First-principles data

In4P3As (I-42m) by GFN1-xTB (tight binding) → G_Hill 22.07 GPa, Young's modulus E in the Hill approximation 59.33 GPa, elastic stiffness c11 83.48 GPa, elastic stiffness c12 53.54 GPa, elastic stiffness c13 53.58 GPa, elastic stiffness c33 83.27 GPa
ZrNbH₄ (#166) by PET-OMat-S (machine-learned potential) → G_Hill 39.46 GPa, Young's modulus E in the Hill approximation 108.6 GPa, elastic stiffness c11 211.8 GPa, elastic stiffness c12 108.9 GPa, elastic stiffness c13 114.5 GPa, elastic stiffness c33 213.5 GPa
MnNiV2O7 (C2) by SevenNet-l3i5 (machine-learned potential) (remark: not the ground state) → G_Hill 33.40 GPa, Young's modulus E in the Hill approximation 90.75 GPa
ordered Sc₀.₅Al₀.₅N (#156) by SevenNet-0 (machine-learned potential) → G_Hill 60.44 GPa, Young's modulus E in the Hill approximation 160.5 GPa, elastic stiffness c11 233.4 GPa, elastic stiffness c12 99.61 GPa, elastic stiffness c13 120.0 GPa, elastic stiffness c33 258.6 GPa
Mn₃Co₃AsP₂ (#174) by PET-OMat-S (machine-learned potential) → G_Hill 81.14 GPa, Young's modulus E in the Hill approximation 208.5 GPa, elastic stiffness c11 271.5 GPa, elastic stiffness c12 107.7 GPa, elastic stiffness c13 108.4 GPa, elastic stiffness c33 264.0 GPa
ordered KCaAs₀.₅Sb₀.₅ (#99) by MACE-MPA-0 (machine-learned potential) → G_Hill 12.37 GPa, Young's modulus E in the Hill approximation 31.77 GPa, elastic stiffness c11 46.90 GPa, elastic stiffness c12 9.59 GPa, elastic stiffness c13 17.49 GPa, elastic stiffness c33 38.51 GPa
Sn4S4SeTe3 (R3m) by PET-MAD-S 1.6 (machine-learned potential) → G_Hill 16.49 GPa, Young's modulus E in the Hill approximation 43.19 GPa, elastic stiffness c11 61.98 GPa, elastic stiffness c12 30.60 GPa, elastic stiffness c13 23.64 GPa, elastic stiffness c33 60.88 GPa
YSc2In2N5 (R3m) by PET-OMat-S (machine-learned potential) → G_Hill 104.6 GPa, Young's modulus E in the Hill approximation 260.1 GPa, elastic stiffness c11 328.2 GPa, elastic stiffness c12 100.1 GPa, elastic stiffness c13 83.67 GPa, elastic stiffness c33 330.4 GPa
Cu₃PTe₄ (#121) by MACE-MPA-0 (machine-learned potential) → G_Hill 16.14 GPa, Young's modulus E in the Hill approximation 43.55 GPa, elastic stiffness c11 64.11 GPa, elastic stiffness c12 39.83 GPa, elastic stiffness c13 39.95 GPa, elastic stiffness c33 66.07 GPa
HfSiSe (#129) by DFT-PBEsol (remark: doubtful) → G_Hill 87.24 GPa, Young's modulus E in the Hill approximation 213.8 GPa, elastic stiffness c11 229.5 GPa, elastic stiffness c12 88.31 GPa, Poisson's ratio (Voigt–Reuss–Hill average) 0.225, longitudinal acoustic velocity (polycrystalline average) 5.224 km/s
hexagonal diamond Sn (#194) by PET-MAD-S 1.6 (machine-learned potential) → G_Hill 20.08 GPa, Young's modulus E in the Hill approximation 51.39 GPa, elastic stiffness c11 68.52 GPa, elastic stiffness c12 28.37 GPa, elastic stiffness c13 19.41 GPa, elastic stiffness c33 78.36 GPa [experiment: Sn (I41/amd): Young's modulus 45 GPa (approximate); Sn (tetragonal, I41/amd): shear modulus 18 GPa (298 K)]
ordered In₀.₇₅Al₀.₂₅N (#166) by MACE-MPA-0 (machine-learned potential) → G_Hill 98.76 GPa, Young's modulus E in the Hill approximation 252.6 GPa, elastic stiffness c11 324.9 GPa, elastic stiffness c12 143.7 GPa, elastic stiffness c13 101.3 GPa, elastic stiffness c33 369.0 GPa
CuScSe₂ (#122) by PET-OMat-S (machine-learned potential) → G_Hill 9.49 GPa, Young's modulus E in the Hill approximation 27.00 GPa, elastic stiffness c11 65.32 GPa, elastic stiffness c12 51.57 GPa, elastic stiffness c13 54.58 GPa, elastic stiffness c33 71.88 GPa
In3PAsBi (Imm2) by MACE-MPA-0 (machine-learned potential) → G_Hill 15.92 GPa, Young's modulus E in the Hill approximation 43.06 GPa
HgGa₂S₄ (#111) by PET-OMAD-S+D3(BJ) (machine-learned potential) → G_Hill 23.82 GPa, Young's modulus E in the Hill approximation 61.82 GPa, elastic stiffness c11 77.04 GPa, elastic stiffness c12 55.41 GPa, elastic stiffness c13 34.91 GPa, elastic stiffness c33 63.70 GPa
rock-salt ZnO (#225) by DFT-PBEsol → G_Hill 69.63 GPa, Young's modulus E in the Hill approximation 185.9 GPa, Poisson's ratio (Voigt–Reuss–Hill average) 0.335, longitudinal acoustic velocity (polycrystalline average) 6.366 km/s, transverse elastic wave velocity in the polycrystal 3.171 km/s, θD from the mean sound velocity 495.8 K [experiment: ZnO (P63mc): shear modulus 44.2 GPa, Young's modulus 123.5 GPa (polycrystal, 298 K), Poisson's ratio 0.34; ZnO (wurtzite, P63mc): transverse speed of sound 2.857 km/s (single crystal, 298 K, Hill average from single-crystal constants, ultrasonic pulse), Debye temperature 419.1 K (298 K, from elastic constants, Hill average of single-crystal elastic constants, ultrasonic pulse); ZnO (zincite, P63mc): longitudinal speed of sound 6.4 km/s]
zinc-blende InP (F-43m) by DFT-PBE → G_Hill 31.19 GPa, Young's modulus E in the Hill approximation 79.60 GPa, elastic stiffness c11 86.51 GPa, elastic stiffness c12 45.52 GPa, elastic stiffness c44 41.34 GPa [experiment: shear modulus 34.3 GPa (isotropic average of measured elastic constants), Young's modulus 89 GPa, C11 102.2 GPa (zinc blende, 300 K), C12 57.6 GPa (single crystal, 298 K), C44 45.6 GPa]
GaN (#194) by DFT-PBE → G_Hill 80.45 GPa, Young's modulus E in the Hill approximation 201.9 GPa, energy relative to wurtzite 235.5 meV per atom, Poisson's ratio (Voigt–Reuss–Hill average) 0.255, longitudinal acoustic velocity (polycrystalline average) 6.414 km/s [experiment: GaN (P63mc): shear modulus 118 GPa, Young's modulus 295 GPa (nanoindentation), Poisson's ratio 0.183 (298 K); GaN (wurtzite, P63mc): longitudinal speed of sound 8 km/s]
AgLiTa₂S₆ (#65) by MACE-MPA-0 (machine-learned potential) → G_Hill 18.82 GPa, Young's modulus E in the Hill approximation 52.29 GPa, Poisson's ratio (Voigt–Reuss–Hill average) 0.389, longitudinal acoustic velocity (polycrystalline average) 4.399 km/s, transverse elastic wave velocity in the polycrystal 1.872 km/s, θD from the mean sound velocity 229.5 K
ScAlO3 (R3c) by MACE-MPA-0+D3(BJ) (machine-learned potential) → G_Hill 105.2 GPa, Young's modulus E in the Hill approximation 264.9 GPa, elastic stiffness c11 378.4 GPa, elastic stiffness c12 166.2 GPa, elastic stiffness c13 95.04 GPa, elastic stiffness c33 243.6 GPa [experiment: ScAlO3 (perovskite, Pnma): shear modulus 140 GPa (isotropic aggregate)]
AlSc₂N₃ (#139) by DFT-PBE → G_Hill 154.7 GPa, Young's modulus E in the Hill approximation 369.9 GPa, elastic stiffness c11 419.3 GPa, elastic stiffness c12 53.16 GPa, elastic stiffness c13 126.7 GPa
InVC2 (P63mc) by PET-OMat-S+D3(BJ) (machine-learned potential) → G_Hill 38.15 GPa, Young's modulus E in the Hill approximation 105.5 GPa, elastic stiffness c11 226.6 GPa, elastic stiffness c12 142.1 GPa, elastic stiffness c13 94.55 GPa, elastic stiffness c33 242.3 GPa
NbMoN2 (P-3m1) by PET-MAD-S 1.6 (machine-learned potential) → G_Hill 193.5 GPa, Young's modulus E in the Hill approximation 477.7 GPa, elastic stiffness c11 469.0 GPa, elastic stiffness c12 175.5 GPa, elastic stiffness c13 202.4 GPa, elastic stiffness c33 633.6 GPa
Mo₆SnAs (#200) by PET-OMAD-S (machine-learned potential) → G_Hill 115.2 GPa, Young's modulus E in the Hill approximation 296.3 GPa, elastic stiffness c11 437.1 GPa, elastic stiffness c12 126.5 GPa, elastic stiffness c44 94.26 GPa